With DFT (r2SCAN), we obtain for RbO₃I (No. 160) (remark: doubtful) a computed smallest direct gap of 3.185 eV. Measurements on RbO3I (R3m) find a band gap of 4.0 eV (powder).